Computed values

compound  space group  system  functional  remark  result  experiment
ScGaS3  -  neutral Sc-on-Ga antisite in a sheet, 35-atom cell  PBE  -  geometric thickness (center to center of the outermost atoms) 6.112 Å; average outward breathing displacement of the defect's nearest neighbours 0.117 Å; maximum change in position of a host atom 0.168 Å  -
Ti4CN3  C2/m  (010) surface, 6.0 Å film  r²SCAN  doubtful  density of electronic states g(E) within roughly 0.2 eV on either side of the Fermi level 0.500 states/eV per atom  -
RhSn  P213  -  PBEsol  doubtful  density of electronic states g(E) within roughly 0.2 eV on either side of the Fermi level 0.242 states/eV per atom  -
InGa2Al5N8  P-42m  tin substitutional on aluminum (site 2 of 2), 1 in 10  r²SCAN  doubtful: it includes the strain energy of another functional's geometry  energy of substitution 5.60 eV  -
WN2  P63/mmc  -  PBEsol  -  volume 9.4 A^3/atom  WN2 (R-3m): volume 13.18 Å³/atom (diffraction)
In4BiP3  I4mm  -  PET-MAD-S 1.6 (machine-learned potential)  -  incompressibility 34 GPa  -
InAl4P2As3(11-20)  R3m  6.0 Å film  PBE  -  ionization energy 5.44 eV  -
ordered Cs0.75Rb0.25Cl  Im-3m  -  PBEsol  -  effective mass of electrons 0.38 m_0  -
WS2  P63/mmc  sheet, 3 layers  PBE  -  computed min. direct gap 1.851 eV  bulk WS2 (P63/mmc): smallest direct gap 2.0 eV (300 K, A exciton transition energy, exciton binding not added)
ordered InTe0.5Se0.5  R3m  -  PBE+D3(BJ)  doubtful: the gap is so narrow that the bands may be crossed or inverted  computed electronic band gap 0.04 eV  -
Al6P2AsSb3  Pmm2  cadmium substitutional on aluminum (site 5 of 6), 1 in 24  r²SCAN  -  a 4.141 Å; b-axis lattice constant 4.124 Å; lattice parameter c 17.74 Å; mean distance between the dopant and its 4 nearest neighbours 2.750 Å; ΔV/V (per-atom volumes) 0.529 %  -
Ge2SiC  Pmn21  neutral missing carbon atom, 32-atom cell, from the pure elements  LDA  doubtful: it includes the strain energy of another functional's geometry  energy of formation 1.53 eV  -